GGA-PBE gives LiBiO3 (R-3c) a crystal density of 7.053 g cm⁻³, an average nearest-neighbor distance of 1.968 Å, a cell parameter a of 5.456 Å, a c-axis length of 14.46 Å and a mean distance d_avg of the 6 nearest atoms from the Bi site of 2.139 Å.
Measurements on unstrained BiOCl (P4/nmm) find a band gap of 3.4 eV. HSE06@PBE gives tetragonal bismuth oxychloride (P4/nmm) (+4.5% uniaxial strain along [110], other dimensions held) a calculated bandgap energy of 3.47 eV.
HSE gives a sheet of Bi2PCl2I an IP of 5.56 eV.
Experimentally, BeO (P63mc) has a volume of 6.90 Å³/atom (diffraction). r²SCAN gives zinc-blende beryllium oxide a volume per atom of 6.9 A^3/atom.